DFT results

| Compound | Space group | System | measured | Functional | V/N [Å³/atom] |
|---|---|---|---|---|---|
| orthorhombic PbPt3Cs | Cmcm, No. 63 | spin polarization neglected | - | DFT (r2SCAN) | 28.2 |
| rhombohedral WPbBa2O6 | R-3, No. 148 | - | - | HSEsol | 15.7 |
| Ba3Si2B6O16 | P-1 | - | volume 11.49 Å³/atom (298 K, diffraction) | DFT (r2SCAN) | 11.5 |
| orthorhombic HB3O5 | Cmc21, No. 36 | - | - | DFT-PBE | 7.2 |
| tetragonal CoTa3Te | P4/nmm, No. 129 | - | - | r2SCAN+rVV10 | 18.7 |
| tetragonal SnSrO3 | - | - | SnSrO3 (Pnma): volume 13.07 Å³/atom (diffraction) | hybrid DFT (HSE06) | 13.2 |
| rhombohedral ScNiLiAsO6 | R3, No. 146 | - | - | r2SCAN+U | 9.8 |
| cubic Ni2AgRbF6 | Fm-3m, No. 225 | - | - | r2SCAN+U | 13.0 |
| rhombohedral Al4C3 | - | - | volume 11.42 Å³/atom (diffraction) | hybrid DFT (HSE06) | 11.4 |
| orthorhombic NbFeO4 | Pnc2, No. 30 | - | NbFeO4 (P2/c): volume 10.82 Å³/atom (diffraction) | DFT (r2SCAN) | 10.9 |
| cubic W2Na2O7 | Fd-3m, No. 227 | - | W2Na2O7 (Cmce): volume 14.36 Å³/atom (diffraction) | DFT (r2SCAN) | 12.4 |
| orthorhombic FeCaCsTe3 | Cmcm, No. 63 | - | - | DFT (r2SCAN) | 38.0 |
| orthorhombic FeCeB2 | Pnma, No. 62 | - | - | DFT (r2SCAN) | 11.6 |
| CdI2-type NiTe2 | - | - | volume 22.94 Å³/atom (diffraction) | DFT-PBE | 23.3 |
| Ge3Sb4O12 | R3 | - | - | DFT-PBE | 28.5 |
| cubic Rh3GdH4 | Pm-3n, No. 223 | - | - | DFT (r2SCAN) | 9.8 |
| BaLaAgFeO5 | Pmmm | - | - | r2SCAN+U | 14.1 |
| LiSi2BN4 | Pc | - | - | DFT-PBE | 8.5 |
| RbNa2P | Pmmn | - | - | r2SCAN+rVV10 | 29.3 |
| monoclinic KAsS2 | Cc, No. 9 | - | - | DFT (r2SCAN) | 29.5 |
| trigonal Cd2SrI6 | P-3m1, No. 164 | - | - | HSE06+D3 | 36.6 |
| rhombohedral SnMgN2 | R-3m, No. 166 | - | - | DFT (r2SCAN) | 11.2 |
| hexagonal Ga2Mn3Y3Si | P-62m, No. 189 | - | - | DFT (r2SCAN) | 20.1 |
| ThCo2Sn2 | P4/nmm | - | - | DFT (r2SCAN) | 19.7 |